DFT results

1. ruthenium ditelluride, (010) thin film, t ≈ 13 Å, outermost Te atoms replaced with Se: GGA-PBEsol mean distance to the nearest neighbour 2.553 Å, height between the outermost atoms 10.83 Å, distance from a replaced site to the nearest atom of the rest of the film 2.478 Å
2. (10-10) Zr2HfN3 surface (space group P-3m1), 11.1-Å-thick slab: WC density of states within about 0.2 eV of the Fermi level 0.354 states/eV per atom
3. TiHf3O8 (space group I-42m): SevenNet-l3i5 (machine-learned potential) volume 11.1 Å³ per atom
4. (001) scheelite-type hafnium germanate surface, 10.6-Å-thick slab: HSE06@PBE electron affinity 3.49 eV
5. molybdenum mononitride (space group P6_3/mmc), V_Mo^0 (site 2 of 2), 32-atom supercell: GGA-PBEsol mean outward shift of the defect site's first shell of neighbours 0.005 Å, largest shift of a host atom 0.091 Å
6. Ni2CoFeB2 (space group Fmm2): r²SCAN density 8.018 g/cm³, mean distance to the nearest neighbour 2.116 Å, mean distance from Fe to its 15 nearest neighbours 2.472 Å, mean distance from Co to its 15 nearest neighbours 2.469 Å
7. rutile (titanium dioxide), (110) surface plane, 12.9-Å-thick slab: LDA mean distance to the nearest neighbour 1.850 Å, distance between the film's outermost nuclei 12.36 Å, shortest distance between two atoms 1.776 Å
8. (001) Bi2Ca surface (space group Cmcm), 4.5-Å-thick slab: r²SCAN (remark: doubtful) density of states within about 0.2 eV of the Fermi level 0.849 states/eV per atom
9. face-centered cubic gold: GGA-PBE density of states within about 0.4 eV of the Fermi level 0.312 states/eV per atom, shear modulus (Hill average) 18.75 GPa, Young's modulus (Hill average) 53.87 GPa, elastic constant C11 155.9 GPa, elastic constant C12 133.7 GPa, elastic constant C44 26.69 GPa [experiment: shear modulus 28 GPa (fcc, 293 K), Young's modulus 77 GPa (298 K, commercial purity), C11 186 GPa (fcc, single crystal, 298 K), C12 157 GPa (single crystal, 298 K, adiabatic), C44 42.4 GPa (cubic, single crystal, 298 K, adiabatic)]
10. ZrHfAg4Ba2O8 (space group P-1): MACE-MPA-0 (machine-learned potential) transverse speed of sound in a polycrystal 2.094 km/s, elastic Debye temperature 264.0 K
11. copper(II) selenide (space group P4/nmm): PBE+D3(BJ) volume 17.9 Å³ per atom [experiment: CuSe (P63/mmc): volume 19.31 Å³/atom (diffraction)]
12. CdI2-type magnesium iodide, 2D sheet, 3 monolayers: PBE+D3 ionization potential 6.38 eV
13. kyanite (Al2SiO5), V_O^0 (site 5 of 10), 32-atom host supercell, chemical potentials taken from the elemental phases: PBE+D3 (remark: doubtful: it includes the strain energy of another functional's geometry) formation energy 6.90 eV
14. MoSnS2Se2 (space group Pm): PBE+D3(BJ) formation energy -0.37 eV per atom
15. (010) Zn2Cd3S5 surface (space group Cm), 8.1-Å-thick slab: r²SCAN+D3(BJ) ionization potential 6.30 eV
16. clausthalite (lead selenide), (001) surface plane, 12.5-Å-thick slab: HSE ionization potential 4.84 eV